Computed values

r2SCAN gives BaMg3S4 (space group Pm) a volume of 26.8 Å³/atom. HSE06 gives CdAsP (space group I2<sub>1</sub>2<sub>1</sub>2<sub>1</sub>) a computed band gap of 1.16 eV. r2SCAN+rVV10 gives β-thallium(I) tellurite a volume of 19.8 Å³/atom. As measured, Tl2TeO3 (Pban) has a volume of 20.07 Å³/atom (diffraction). Boltzmann equation in r2SCAN predicts that Rh<sub>3</sub>GaO<sub>6</sub> (space group R3) (temperature: 300) has a r²SCAN-calculated mean κ<sub>ph</sub> at 300 K of 31.0 W m⁻¹ K⁻¹, a minimum principal component of κ<sub>ph</sub>(300 K) from the BTE at the r²SCAN level of 28.50 W m⁻¹ K⁻¹, a ratio of largest to smallest principal lattice thermal conductivity at 300 K from the phonon Boltzmann equation at the r²SCAN level of 1.13, a mean ratio of phonon line width to phonon frequency at 300 K (DFT-BTE, r2SCAN) of 0.7 % and a proportion of κ<sub>L</sub> due to wave-like phonon tunnelling at 300 K (Boltzmann equation, r2SCAN) of 1 %. r2SCAN gives Heusler SnPd<sub>2</sub>Sc (space group Fm-3m) a density of 8.94 g/cm3, an energy above the lowest-energy combination of other phases of -36 meV atom⁻¹, a cohesive energy of 4.76 eV per atom and a total density of states (TDOS) at E<sub>F</sub> of 0.42 per eV per atom. r2SCAN+rVV10, with polar phonons by Feynman's polaron gives Zn<sub>3</sub>SbBr<sub>3</sub> (space group R3m) a Fröhlich polaron mass for electrons of 0.340 m_0. HSE06 gives magnesium germanium nitride (MgGeN<sub>2</sub>) (space group I-42d) an E<sub>f</sub> of -0.60 eV per atom. PBEsol gives Zr<sub>2</sub>MgCaN<sub>4</sub> (space group R-3m) (remark: without LO-TO splitting) an ω<sub>max</sub>(Γ) of 631 cm-1. r2SCAN gives PdSr (space group Pm-3m) a net spin moment of 0.00 μ_B/atom. r2SCAN gives Hg<sub>2</sub>GeSe<sub>4</sub> (space group I-4) a volume of 27.2 Å³/atom. Experimentally, Hg2GeSe4 (I-4) has a volume of 25.87 Å³/atom (150 K, diffraction). r2SCAN+D4 gives zirconium nitride fluoride (ZrNF) (space group R-3m) an E<sub>f</sub> of -2.76 eV per atom. PBEsol predicts that RuZrB<sub>3</sub> (space group Cmcm) (wavelength: 450, thickness: 10) has a chroma in the L*a*b* color space of 0.00, a fraction of incident solar radiation absorbed by a flat surface of 46 %, a daylight transmittance at a film thickness of 10 nm of 21 %, a width of the photon-energy range with indefinite permittivity of 0.00 eV and a reflectance difference between polarizations at 450 nm of 7 points. PBEsol gives BePd<sub>3</sub>Ca<sub>2</sub> (space group R-3m) a resistivity ρ at 300 K of 12.5 μΩ·cm. r2SCAN predicts that zinc antimonate (ZnSb<sub>2</sub>O<sub>6</sub>) (space group P4<sub>2</sub>/mnm) has a volume of 11.3 Å³/atom. In experiments on ZnSb2O6 (P42/mnm), the volume is 11.19 Å³/atom (diffraction). HSE06+D3 predicts that ScSeBr (space group P2<sub>1</sub>/m) has a volume of 25.3 Å³/atom. HSE06 predicts that PbPdO2 (space group Imma) has a computed minimum vertical gap between the valence and conduction bands of 1.41 eV.